Calculated properties

Compound & Symmetry & System & Functional & Result & lab value \\
\hline
copper(II) metavanadate (CuV$_2$O$_6$) & P$\bar{1}$ & under uniaxial strain of -1% in the [001] direction & MACE-MPA-0+D3(BJ) (machine-learned potential) & volume per atom 12.2 A^3/atom & - \\
LuTi2Ir2 & I4/mmm & - & PET-OMat-S (machine-learned potential) & volume per atom 19.1 A^3/atom & - \\
K2GeBr6 & I4/m & - & DFT-LDA & calculated minimum vertical band gap 0.969 eV & - \\
zinc telluride (ZnTe) & Pnma & - & PBE0 & calculated minimum vertical band gap 3.043 eV & ZnTe (zincblende, F-43m): band gap = 2.3 eV \\
As3 Ga6 In1 Sb4 & R3m & - & HSE06 hybrid DFT & calculated band-gap energy 0.00 eV & - \\
MgCdHg4S2Se4 & P1 & - & r2SCAN meta-GGA & electron band mass 0.04 mₑ & - \\
WZnAl2 & I4/mmm & - & MS-PBEl & volume per atom 14.7 A^3/atom & - \\
Ag3 Ba2 O6 Y1 & P4/mmm & pressurized to 12 GPa & r2SCAN-L & volume per atom 15.4 A^3/atom & - \\
gallium orthovanadate (GaVO$_4$) & Cmcm & under uniaxial strain of -1.5% in the [100] direction & HSE06 hybrid DFT & maximum distance from O to its first-shell neighbors 2.003 Å; ⟨ε$_⊥$⟩ 0.575 % & - \\
SnTe2 & I4/mcm & - & MACE-MPA-0 (machine-learned potential) & heat of formation -0.13 eV/atom & - \\
Ag1 Fe1 Se4 Sn1 & Imma & +2% biaxial (001) strain at constant perpendicular cell length & DFT (PBEsol) & magnetic moment 0.14 μB/atom & - \\
Co2 Cu1 Nb1 Ti1 & Ama2 & - & r2SCAN+rVV10 & volume per atom 13.3 A^3/atom & - \\
β-molybdenum digermanide & I4/mmm & +2.4% biaxial strain parallel to (100) & GW (G0W0 from PBEsol) & average DOS within approximately ±0.2 eV of the Fermi level 0.297 states/eV per atom; average v$_F$ 4.411 10⁵ m/s & - \\
Al5 Cu3 Ni1 Ru1 & P4mm & - & r2SCAN meta-GGA & volume per atom 12.8 A^3/atom & - \\
Nb1 Ru1 Sc1 & Pmmm & - & DFT (PBEsol) & average DOS within approximately ±0.4 eV of the Fermi level 0.796 states/eV per atom & - \\
C$_{31}$H$_{19}$N$_3$ & Cc & - & rVV10 & volume per atom 9.9 A^3/atom & volume = 10.31 Å³/atom (102 K, diffraction) \\